Sc2Ni2SnTe in R3m, #160 by DFT (PBEsol) → volume per atom 18.5 Å³ per atom
galena (PbS) in Fm-3m, #225, at 3 GPa by DFT (PBEsol) → volume per atom 24.4 Å³ per atom [expt.: PbS (Fm-3m) at ambient pressure: volume = 25.86 Å³/atom (120 K, diffraction)]
TiNiGeSi in Pm, #6, -0.8% biaxial strain in the (001) plane by DFT (PBEsol) → volume per atom 13.8 Å³ per atom
Si3C2Sn in I-4m2, #119, at 10 GPa by PET-OMat-S (machine-learned potential) → volume per atom 14.0 Å³ per atom
IrPdSi4 in R-3m, #166, at 2 GPa by PET-OMAD-S (machine-learned potential) → volume per atom 15.2 Å³ per atom
Al2B4N5As in Amm2 by rev-vdW-DF2 → volume per atom 11.2 Å³ per atom
LiBiSn2O6 in R3, at 6 GPa by PET-MAD-S 1.6+D3(BJ) (machine-learned potential) → volume per atom 11.9 Å³ per atom
InGa2Al3As6 in Cm by PET-OMat-S+D3(BJ) (machine-learned potential) → volume per atom 23.7 Å³ per atom
InTe in P6_3/mmc, #194 by PBEsol+D3(BJ) → volume per atom 33.1 Å³ per atom [expt.: InTe (Fm-3m): volume = 29.22 Å³/atom (diffraction)]
CoCdO3 in C2/c, #15 by SevenNet-l3i5 (machine-learned potential) → volume per atom 11.6 Å³ per atom
Na6CTe in R-3m, #166 by AM05 → volume per atom 27.4 Å³ per atom
B6N5P in P-6m2, #187 by r²SCAN+D3(BJ) → volume per atom 10.2 Å³ per atom
GeO2 in I4_1/amd, #141 by DFT (LDA) → volume per atom 10.3 Å³ per atom [expt.: GeO2 (P42/mnm): volume = 9.26 Å³/atom (diffraction)]
Y2MnCoPb2 in P-4m2, #115 by DFT (r2SCAN) (remark: doubtful) → volume per atom 23.5 Å³ per atom
Bi5As3 in R3m, #160 by DFT (PBE) → volume per atom 31.7 Å³ per atom
KNaAl2Te4 in I422, #97, -3% uniaxial strain along [001] by PET-OMAD-S (machine-learned potential) → volume per atom 29.0 Å³ per atom
HfTiO4 in Pmn2_1, #31 by DFT (PBEsol) → volume per atom 18.5 Å³ per atom
cotunnite-type SnCl2, +4.5% biaxial strain in the (100) plane by vdW-DF → volume per atom 30.7 Å³ per atom [expt.: unstrained SnCl2 (Pnma): volume = 26.49 Å³/atom (diffraction)]
GaN by PET-OMAD-S (machine-learned potential) → volume per atom 11.4 Å³ per atom [expt.: volume = 11.52 Å³/atom (diffraction)]
Mn2GaAl in Pmmm, #47, spins alternating (100) planes by RPBE → volume per atom 14.1 Å³ per atom
Ga2AsSb in P3m1, #156 by PET-MAD-S 1.6 (machine-learned potential) → volume per atom 25.9 Å³ per atom
HgFeAl4Se8 in F-43m, #216 by DFT (PBEsol) → volume per atom 21.8 Å³ per atom
SiO2 in P6_222, #180 by PBE+D3(BJ) → volume per atom 13.7 Å³ per atom [expt.: volume = 13.23 Å³/atom (diffraction)]
Mo2F5 in C2/c, #15 by DFT (PBE) (remark: not the ground state; doubtful) → volume per atom 17.5 Å³ per atom
Ba2TaSnO6 in P4/mmm, #123, +1.2% biaxial strain in the (001) plane by DFT (PBEsol) → volume per atom 14.7 Å³ per atom
Cd2ZnTe3 in Cm, #8, Imm2 order by PET-MAD-S 1.6+D3(BJ) (machine-learned potential) → volume per atom 32.2 Å³ per atom
NiW2 in Fm-3m by DFT (r2SCAN) → volume per atom 15.6 Å³ per atom
HfGeSi2O8 in I-4m2, #119 by DFT (PBEsol) → volume per atom 10.1 Å³ per atom
hexagonal close-packed Pt by EAM (force field) → volume per atom 15.2 Å³ per atom [expt.: Pt (Fm-3m): volume = 15.09 Å³/atom (diffraction)]
K2PtCl6-type Rb2WCl6 by DFT (r2SCAN) → volume per atom 27.6 Å³ per atom [expt.: volume = 27.42 Å³/atom (293 K, diffraction)]
WNbC in P3m1, #156 by PET-OMat-S (machine-learned potential) → volume per atom 13.4 Å³ per atom
BaPbZrHfO6 in P4mm, #99, at 5 GPa by PET-OMat-S (machine-learned potential) → volume per atom 14.3 Å³ per atom